First-principles data

LDA predicts that the (110) face of cubic ZnNiHfMg [F-43m] (6.7 Å slab) has a theoretical VBM–CBM gap of 0.00 eV. HSE06 predicts that trigonal FeRuSrO6 [P312] has a theoretical width of the largest electronic gap close to E_F of 1.715 eV, a theoretical gap between the highest occupied and lowest unoccupied levels of 1.715 eV and a maximum local spin moment of 2.814 μ_B. PBEsol gives tetragonal CrCs4S4 [I-42m] a magnetic moment of 0.22 μ_B/atom. r2SCAN+SOC gives the (10-11) face of rhombohedral Nb2Ta2C3 [R-3m] (10.7 Å slab) (remark: doubtful: the cells may differ in a second way, such as a distortion that only some of them made, so their differences needn't come from the stated change) a work function φ of 4.46 eV. PBEsol predicts that orthorhombic Au2TlRbI4 [I222] has a Hill shear modulus of 3.14 GPa, a VRH Young's modulus of 8.59 GPa, a ν_H of 0.368, an isotropic aggregate V_P of 1.516 km s⁻¹ and a speed of sound (shear waves, polycrystal) of 0.693 km s⁻¹. As measured, GaS (hexagonal (lamellar), P63/mmc) has a density of 3.86 g/cm³. rev-vdW-DF2 predicts that orthorhombic gallium(II) sulfide [Cmcm] has a lattice parameter a of 3.602 angstrom, a b of 6.237 angstrom, a lattice constant c of 15.53 angstrom, a mass density of 3.876 g/cm3, an average nearest-neighbour interatomic distance of 2.348 angstrom and a mean S–neighbor distance (3 nearest neighbors) of 2.348 angstrom. r2SCAN predicts that Sb_Te (site 1 of 3) in orthorhombic MoWSeTe3 [Pmm2] (1 out of 12) (remark: doubtful: it includes the strain energy of another functional's geometry) has a substitutional energy of 1.33 eV. Experiment gives Sn3PO4F3 (R3) a = 11.854, c = 4.627 Å (single crystal, 295 K, single-crystal X-ray diffraction). r2SCAN gives rhombohedral Sn3PO4F3 [R3] a lattice parameter a of 11.96 angstrom and a lattice constant c of 4.641 angstrom. HISS predicts that Sn_As in triclinic MnBa2As2O8 [P-1] (1 out of 4) has a theoretical width of the largest electronic gap close to E_F of 3.239 eV, a theoretical gap between the highest occupied and lowest unoccupied levels of 3.239 eV, a total magnetization of the cell of 9 μ_B and a maximum local spin moment of 4.324 μ_B. HSE06 gives a neutral Sn vacancy (site 2 of 3) in La2Ir3PtSn4 [P-4m2] (30-atom cell, from the pure elements) (remark: doubtful: it includes the strain energy of another functional's geometry) a defect formation enthalpy ΔH_f of 3.13 eV. r2SCAN-L predicts that a neutral Tl interstitial in NaTlSbCl6 [P312] (27-atom cell, from the pure elements) (remark: doubtful: it includes the strain energy of another functional's geometry) has a defect formation enthalpy ΔH_f of -2.09 eV. r2SCAN+SOC gives the (100) face of tetragonal AlAuTa2 [I4/mmm] (3.9 Å slab) a D(E) averaged from about 0.2 eV below to about 0.2 eV above E_F of 0.997 states/eV per atom.